We ran r2SCAN-L on TeBiCl [P3m1] and found that its calculated energy band gap is 1.59 eV. In the lab, TeBiCl (P63mc) shows a band gap of 0.77 eV (an absorption edge that doping may raise slightly, at 5 K, by infrared transmission, on thin flakes). We ran TASK on rhombohedral Cl6K2NaY [R-3] (+1.5% isotropic strain within the (0001) plane) and found that its calculated smallest direct gap is 6.986 eV. When RuNi3Rh3Al [R3m] is calculated with SevenNet-0 (machine-learned potential) (remark: without LO-TO splitting), the highest-frequency Γ mode without LO–TO splitting is 270 1/cm. We ran mBEEF on orthorhombic In3LaPd2RhY2 [Amm2] and found that its volume per atom is 22.3 Å^3/atom. When Pt5Zn3 [Pbam] (on the lattice of Pt5Al3) is calculated with HSE03, the calculated energy band gap is 0.00 eV. We ran PBEsol on monoclinic CoCrLi2O4 [C2/m] (+0.5% uniaxial strain parallel to [001]) and found that its net magnetization is 0.00 μ_B/atom. We ran TASK on triclinic C11H12FAtN4O3 [P1] and found that its mh* (harmonic average over directions) is 2.518 m₀. We ran PBEsol+DMFT on trigonal NbSe6Sn3Te2 [P3m1] and found that its largest long-lived d-shell local moment in the paramagnetic state is 0.378 Bohr magnetons, its highest instantaneous on-site magnetic moment of the d electrons is 1.724 Bohr magnetons and its QP mass enhancement is 1.108. When monoclinic Ta5W2 [C2/m] (-1.5% isotropic strain within the (001) plane) is calculated with HSE06, the calculated energy band gap is 0.00 eV. When trigonal AlIn3N3Sb [P3m1] is calculated with SCAN+rVV10, the ΔEf is -0.33 eV atom⁻¹. When orthorhombic Ga4Nb3Ti [Pmm2] is calculated with r2SCAN+SOC, the DOS within ~0.2 eV of EF is 0.383 states/eV per atom. When Ti2NbVSi4 [Pmmm] (-1.5% biaxial strain in the (010) plane) is calculated with PET-OMat-S (machine-learned potential), the volume per atom is 14.4 Å^3/atom. When CdSb2 [I4122] is calculated with PET-MAD-S 1.6 (machine-learned potential), the G_Hill is 17.85 GPa, the Hill-averaged Young's modulus is 45.26 GPa, the second-order elastic constant C11 is 40.86 GPa, the second-order elastic constant C12 is 25.69 GPa, the second-order elastic constant C13 is 25.73 GPa and the second-order elastic constant C33 is 60.71 GPa. When Ag2MnGaSe4 [C2] is calculated with PBEsol, the net magnetization is 0.50 μ_B/atom. We ran SCAN on cubic AlCo2Ni [Fm-3m] (+1.6% uniaxial strain parallel to [111]) and found that its DOS within ~0.2 eV of EF is 0.362 states/eV per atom, its ⟨vF⟩ is 4.633 10⁵ m/s, its electron spin polarization in an energy window around EF is 8.76 %, its largest single-site spin moment (m_max) is 1.252 Bohr magnetons, its energy relative to the unstrained structure is 3.192 meV atom⁻¹ and its uniaxial stress σ (positive in tension) is 6.561 GPa. We ran GAM on hexagonal In3Nd3Pt2 [P-62m] (remark: doubtful) and found that its DOS within ~0.2 eV of EF is 3.200 states/eV per atom. When YScSb [I4/mmm] is calculated with HSE06 (remark: doubtful: it includes the strain energy of another functional's geometry), the ΔEf is -0.99 eV atom⁻¹. We ran PBEsol on monoclinic Cd2Cs2Cu2SSe3 [Cm] and found that its mh* (harmonic average over directions) is 1.063 m₀. We ran OFR2 on orthorhombic AsBi2In6Ti15 [Fmmm] (remark: doubtful: it includes the strain energy of another functional's geometry) and found that its ΔEf is -0.25 eV atom⁻¹. When Y5ScGa2O2 [Amm2] is calculated with HSE06, the DOS within ~0.2 eV of EF is 0.544 states/eV per atom. We ran r2SCAN on trigonal Ba3O9ScSn2 [P-3m1] and found that its crystal density is 6.462 g cm⁻³, its average nearest-neighbor distance ⟨dNN⟩ is 2.236 Å, its cell parameter a is 5.877 Å, its c-axis length is 7.202 Å and its average distance from the Sn site to its 6 nearest neighbors is 2.066 Å. When triclinic C18H12N2S2 [P-1] is calculated with rVV10, the calculated smallest direct gap is 0.731 eV. We ran PBEsol on monoclinic O6Sr3W [C2/m] and found that its CBM effective mass is 0.93 m₀. When Cd6Si2NF [Fm-3m] is calculated with WC, the ΔEf is 0.16 eV atom⁻¹. When monoclinic IIn2LiS3 [Cm] (same cell size and shape as LiIn2Se3I) is calculated with PBEsol, the CBM effective mass is 0.27 m₀. We ran PET-OMAD-S (machine-learned potential) on monoclinic ordered Sn1.5Ge3.5Pb [Cm] and found that its compression modulus is 47 GPa. We ran r2SCAN on orthorhombic ordered W0.75Mo0.25O3 [Pmm2] (-0.5% isotropic strain within the (010) plane) (remark: doubtful) and found that its CBM effective mass is 0.27 m₀. When InAl2P2Sb [Imm2] is calculated with r2SCAN+SOC, the volume per atom is 24.8 Å^3/atom. We ran LAK on ScYAl2O6 [P-3m1] and found that its calculated smallest direct gap is 5.150 eV. When trigonal Ca2O3Zn [P-3m1] is calculated with LDA, the calculated energy band gap is 3.09 eV. We ran r2SCAN on MgBe3Po4 [P-43m] and found that its ΔEf is -0.23 eV atom⁻¹. We ran HSE06 on tetragonal AuBr7Rb2 [I4/mmm] and found that its cell parameter a is 8.120 Å, its c-axis length is 11.58 Å, its crystal density is 4.033 g cm⁻³ and its average nearest-neighbor distance ⟨dNN⟩ is 2.795 Å.